Simulation summary

We ran DFT (LDA) on O incorporated on the N sublattice (site 3 of 6) in monoclinic Ga5AlN6 in Cm, no. 8 (1 out of 18) (remark: doubtful: it includes the strain energy of another functional's geometry) and found that its substitution energy E_sub is -0.75 eV.

When the (11-20) surface of Cd3Hg2S3Se2 in R3m (6.4 Å film) is calculated with PET-MAD-S 1.6 (machine-learned potential), the surface formation energy is 0.37 J m-2.

When the (0001) surface plane of trigonal tin dioxide (SnO2) in P3221, no. 154 (slab thickness = 6.3 Å) is calculated with DFT-HSE06, the electron affinity (EA) is 5.99 eV. Experimentally, SnO2 (P42/mnm) has an electron affinity of 4.45 eV.

When F incorporated on the O sublattice (4-fold site) in tetragonal Sr2ZrRuO6 in I4/m, no. 87 (16.7% F doping) is calculated with DFT-r2SCAN, the lattice parameter a is 5.732 Å, the c is 8.168 Å, the mean dopant–neighbour distance over the 2 closest atoms is 2.206 Å and the volume change per atom is 2.846 %.

When trigonal In2AlPSb2 in P3m1, no. 156 is calculated with PET-MAD-S 1.6 (machine-learned potential) (remark: without LO-TO splitting), the ω_max(Γ) is 346 1/cm.

We ran DFT (LDA) on cubic TaMnRuAl in F-43m, no. 216 and found that its largest single-site spin moment (m_max) is 0.677 Bohr magnetons.

When the (11-20) surface plane of rhombohedral ordered Ba0.5Ca0.5F2 in R-3m, no. 166 (slab thickness = 8.3 Å) is calculated with PBE0@PBE, the electron affinity (EA) is 0.46 eV.

When orthorhombic ThPd in Pnma, no. 62 is calculated with PET-MAD-S 1.6 (machine-learned potential), the Voigt–Reuss–Hill shear modulus is 18.36 GPa, the E_VRH is 52.00 GPa, the Voigt-Reuss-Hill Poisson ratio ν_VRH is 0.416, the polycrystalline longitudinal elastic wave velocity vl is 3.311 km s⁻¹, the isotropic aggregate VS is 1.256 km s⁻¹ and the θD^el is 146.8 K.

We ran DFT (LDA) on a sheet of Bi2Te3 in R-3m (1 layer) and found that its computed direct band gap is 1.197 eV. Experimentally, bulk Bi2Te3 (R-3m) has a smallest direct gap of 0.18 eV.

We ran DFT-PBEsol on C incorporated on the N sublattice (next to 1 Ge and 2 Si) in tetragonal ordered Ge0.5Si2.5N4 in I-4, no. 82 (1 out of 16) and found that its total magnetic moment per cell is 0.999 Bohr magnetons and its largest single-site spin moment (m_max) is 0.347 Bohr magnetons.

When P incorporated on the O sublattice in cubic magnesium oxide (MgO) in Fm-3m, no. 225 (1 out of 16) is calculated with DFT (LDA), the computed widest DOS gap near the Fermi level EF is 2.736 eV and the computed ε(lowest unoccupied) − ε(highest occupied) is 0.000 eV. When undoped MgO (cubic, Fm-3m) is measured, the band gap is 7.5 eV.

When a (110) slab of magnesium silicon nitride (MgSiN2) (~10 Å thick, indexed on the ordered crystal's axes, outermost Mg replaced by Ge) is calculated with HSE06@PBE, the computed direct band gap is 3.606 eV.

We ran DFT-PBE on Ga substituting for Si (next to 4 Sn) in Sn2GeSi5 in R3m (5% Ga) (remark: doubtful: the cell isn't fully relaxed) and found that its near-Fermi-level density of states (DOS, window half-width ≈ 0.4 eV) is 0.095 states/eV per atom.

We ran DFT-PBEsol on the (101) surface of tetragonal BaFe2As2 in I4/mmm (7.5 Å film) (remark: doubtful) and found that its vacuum work function is 3.19 eV. When BaFe2As2 (122-type iron arsenide, I4/mmm) is measured, the work function is 1.8 eV ((001) face, photoemission spectroscopy).

We ran DFT-PBEsol on the (10-11) surface plane of ilmenite-type cadmium titanate (slab thickness = 17.4 Å) and found that its electron affinity (EA) is 3.50 eV.

We ran DFT-PBE on Pb2WMoO8 in C2 and found that its lattice parameter a is 7.817 Å, its unit cell dimension b is 12.27 Å and its c is 5.527 Å.